ordered Ca₂NBr₀.₅I₀.₅ in #166
functional: B3LYP+SOC
volume: 22.3 Å³/atom

S₄SeZr in #10
functional: r²SCAN+D3(BJ)
formation energy: -0.78 eV/atom

Cu₂MgS₄Si in #7
functional: PBEsol
shear modulus (Hill average): 29.27 GPa
Young's modulus (Hill average): 78.49 GPa
Poisson's ratio (Hill average): 0.341
longitudinal speed of sound in a polycrystal: 5.894 km/s
transverse speed of sound in a polycrystal: 2.896 km/s

InAsS4 in I-4
functional: PBEsol
lowest optical phonon at the zone centre (negative if imaginary): 70.04 cm⁻¹
mean electronic relative permittivity: 6.303
mean lattice thermal conductivity at 300 K: 1.548 W/(m K)
lattice thermal conductivity across the c axis at 300 K: 1.362 W/(m K)
lattice thermal conductivity along the c axis at 300 K: 1.920 W/(m K)
mean lattice thermal conductivity at 300 K with a single isotope of each element: 1.552 W/(m K)

ordered Hg₀.₂₅Zn₀.₇₅S₀.₇₅Te₀.₂₅ in #160, ε_[11̄00] = -0.8%, uniaxial
functional: PBEsol
remark: doubtful: the cells may differ in a second way, such as a distortion that only some of them made, so their differences needn't come from the stated change
lowest optical phonon at the zone centre (negative if imaginary): 14.25 cm⁻¹

kawazulite (Bi₂SeTe₂), shear strain of +5.4% between the [112̄0] and [11̄00] directions
functional: GW (G0W0@r²SCAN)
theoretical band gap: 0.54 eV
expt.: unstrained Bi2SeTe2 (kawazulite, rhombohedral tetradymite-type, R-3m): band gap 0.3 eV (single crystal, 295 K, infrared reflectance with Kramers-Kronig analysis)

BiCuOTe in #129, ε_[100] = -1.5%, uniaxial
functional: r2SCAN
lattice constant c: 9.704 Å
density: 8.889 g/cm³
mean distance to the nearest neighbour: 2.488 Å
shortest distance from O to its first shell of neighbours: 2.336 Å
longest distance from O to its first shell of neighbours: 2.356 Å
mean transverse strain: 0.472 %
expt.: unstrained BiCuOTe (P4/nmm): a = 4.042, c = 9.532 Å (powder XRD)

AsF₆NaRb₂ in #225
functional: GW (G0W0@PBE)
theoretical smallest direct gap: 7.548 eV

K₄PdPtS₄ in #8
functional: AM05
energy of mixing from K2PtS2 and K2PdS2 in the Cmc21 structure: 0.025 meV/atom

ZnHgS2 in Pmn21, +1.5% biaxial strain in the (001) plane
functional: HSE06
theoretical band gap: 1.51 eV

Ga₃Mg in #123
functional: TM
density of states within about 0.2 eV of the Fermi level: 0.342 states/eV per atom
mean Fermi velocity: 12.82 10⁵ m/s

Li2PdSb in F-43m
functional: PBEsol
resistivity at 300 K: 13.2 μΩ cm